LiCa2ZnN (space group No. 123)
functional: r2SCAN
volume: 19.6 A^3/atom

Zn2PN3 (space group Cmc21)
functional: r2SCANh
volume: 10.4 A^3/atom

high-temperature BaSiO3
functional: HSE06
volume: 16.2 A^3/atom

ordered Hg0.5Zn0.5GeP2 (space group No. 82)
functional: r2SCAN+rVV10
volume: 20.9 A^3/atom

CaMg15O16 (space group No. 51)
functional: HSE06
volume: 9.6 A^3/atom

WSi2N4 (space group No. 160)
functional: r2SCAN+rVV10
volume: 10.3 A^3/atom

Cs2Mg2CdS4 (space group No. 72)
functional: r2SCAN+rVV10
volume: 28.0 A^3/atom

Cu2Ga (space group No. 189)
functional: r2SCAN
volume: 12.6 A^3/atom

CaB6 (space group Pm-3m)
functional: r2SCAN
volume: 10.1 A^3/atom
experimental value: volume = 10.21 Å³/atom (diffraction)

ordered Mg0.75Zn0.25O (space group No. 139)
functional: r2SCAN
volume: 9.4 A^3/atom

K29Li3Si32 (space group No. 148), spin polarisation off
functional: r2SCAN+rVV10
volume: 30.5 A^3/atom

Pb2MgNb2O10 (space group P42/mnm)
functional: r2SCAN
volume: 12.4 A^3/atom